compound, space group, system, theory, atomic volume [A^3/atom], experiment
Ta2CoB2, P4/mbm, no spin, PBE, 11.2, -
Si2O7S, P41212, -, HSE06, 15.1, -
VBe3N3, P-6m2, -, r²SCAN, 7.2, -
ThBa2O4, C2/m, -, r²SCAN, 20.1, -
BaKSi4, C2221, -, r²SCAN, 24.9, -
RuAgF6, R-3, -, r²SCAN, 12.8, -
Mn2Gd2I, P63/mmc, -, PBE, 24.2, -
Co2MnTe, Fm-3m, -, r²SCAN, 13.9, -
SrLi2P4O12, C2, -, HSE06, 14.3, -
Ir2CaB2, I4/mmm, -, PBE, 15.1, Ir2CaB2 (Fddd): volume = 14.59 Å³/atom (diffraction)
BiSn2Al2Na3, Cmcm, -, r²SCAN+rVV10, 26.4, -
LuCs3Cl6, P21/c, -, r²SCAN+rVV10, 36.4, -
Mn5Li11SbO18, C2, -, r²SCAN+U, 8.8, -
BiAgTe2, R-3m, -, r²SCAN, 29.7, BiAgTe2 (P-3m1): volume = 29.89 Å³/atom (diffraction)
Co2ReWSi2, Cmc21, -, r²SCAN, 11.8, -
Cs2GeF6, P42/mnm, -, r²SCAN+rVV10, 25.8, Cs2GeF6 (Fm-3m): volume = 20.18 Å³/atom (diffraction)
Mn2LaNF4, I41/a, -, r²SCAN+U, 14.2, -
K2As, R-3m, -, HSE06, 34.2, -
PuNbO4, C2/c, -, r²SCAN, 13.1, -
MgEuF4, Cmcm, -, r²SCAN, 12.9, -
AlCuTi, Amm2, -, r²SCAN, 14.5, -
ReWB8, Pmmm, -, r²SCAN, 8.4, -
CaSn2Cl6, Amm2, -, r²SCAN+rVV10, 24.6, -
Os2Mg2Li4O9, C2/m, -, r²SCAN, 9.8, -